r2SCAN+rVV10 run on Al2ZnGeN4 (space group I-42m, no. 121) finished: volume per atom = 10.8 Å³ per atom
r2SCAN+rVV10 run on MnSnF6 (space group R-3) finished: volume per atom = 13.5 Å³ per atom [experiment: volume = 14.93 Å³/atom (diffraction)]
r2SCAN+rVV10 run on praseodymium borate (space group Pnma, no. 62) finished: volume per atom = 11.9 Å³ per atom
DFT-r2SCAN run on orthorhombic ruthenium sesquisilicide finished: volume per atom = 13.7 Å³ per atom [experiment: volume = 13.45 Å³/atom (diffraction)]
DFT-r2SCAN run on intermetallic La2Mg3Al (space group R-3m, no. 166) finished: volume per atom = 26.4 Å³ per atom
r2SCAN+rVV10 run on CdClF (space group P4/nmm, no. 129) finished: volume per atom = 16.4 Å³ per atom
DFT-r2SCAN run on CdFeO4 (space group P2/c) finished: volume per atom = 11.3 Å³ per atom
DFT-r2SCAN run on barium zirconium nitride (Ba7ZrN6) (space group Pbcn, no. 60) finished: volume per atom = 23.4 Å³ per atom
r2SCANh run on LN-type zinc metastannate finished: volume per atom = 11.1 Å³ per atom
DFT-r2SCAN run on Cu3SiS4 (space group I-42m, no. 121) finished: volume per atom = 17.4 Å³ per atom
DFT-r2SCAN run on In4AsP3 (space group I-42m, no. 121) finished: volume per atom = 26.4 Å³ per atom
r2SCAN+rVV10 run on potassium barium niobium oxide (K3BaNb4O12) (space group Im-3m, no. 229) finished: volume per atom = 12.9 Å³ per atom
DFT-r2SCAN run on Ru2EuCP (space group Cmcm, no. 63) finished: volume per atom = 15.0 Å³ per atom
DFT-HSE06 run on calcium gallium oxide (Ca3Ga2O6) (space group I4/mmm, no. 139) finished: volume per atom = 12.2 Å³ per atom
HSE06+D3 run on (CH3NH3)2HgI4 (space group Cmce, no. 64) finished: volume per atom = 17.3 Å³ per atom
r2SCAN+rVV10 run on dimorphite (As4S3) (space group Pnma) finished: volume per atom = 26.1 Å³ per atom [experiment: volume = 26.28 Å³/atom (diffraction)]
DFT-r2SCAN run on Ti3GeO8 (space group P2/m, no. 10) finished: volume per atom = 10.1 Å³ per atom
DFT-r2SCAN run on zirconium nickel germanide (Zr3Ni4Ge4) (space group Immm, no. 71) finished: volume per atom = 15.0 Å³ per atom
r2SCAN+rVV10 run on potassium holmium oxide (KHoO2) (space group R-3m, no. 166) finished: volume per atom = 15.6 Å³ per atom
DFT-r2SCAN run on KPd3Tl2 (space group P6/mmm) finished: volume per atom = 22.1 Å³ per atom
DFT-r2SCAN run on hafnium zirconium oxide (Hf3ZrO) (space group Cm, no. 8) finished: volume per atom = 18.6 Å³ per atom
DFT-PBEsol run on samarium cobalt boride (SmCo3B2) (space group P6/mmm, no. 191) finished: volume per atom = 10.8 Å³ per atom [experiment: volume = 11.29 Å³/atom (diffraction)]
DFT-r2SCAN run on yttrium manganese sulfide (Y2MnS4) (space group Cmc21, no. 36) finished: volume per atom = 21.6 Å³ per atom
DFT-r2SCAN run on intermetallic Nd2Ni2Rh (space group Cmce, no. 64) finished: volume per atom = 19.1 Å³ per atom
DFT-r2SCAN run on silver copper aluminum sulfide (AgCuAl2S4) (space group I-4, no. 82) finished: volume per atom = 19.7 Å³ per atom
DFT-r2SCAN run on scandium niobium germanide (ScNbGe) (space group I4/mmm, no. 139) finished: volume per atom = 18.9 Å³ per atom
PBE0 run on lithium barium lead oxide (Li2BaPbO4) (space group I-42m, no. 121) finished: volume per atom = 14.4 Å³ per atom
optB86b-vdW run on antiperovskite SnY3C finished: volume per atom = 22.9 Å³ per atom
revTPSS run on VCr (space group Pm-3m) finished: volume per atom = 12.0 Å³ per atom
DFT-r2SCAN run on Fe2Ni (space group Cmcm) finished: volume per atom = 11.6 Å³ per atom
DFT-r2SCAN run on Nb4BaO5F (space group P4/mmm, no. 123) finished: volume per atom = 13.3 Å³ per atom
DFT-r2SCAN run on Cu3BSe4 (space group I-42m) finished: volume per atom = 18.5 Å³ per atom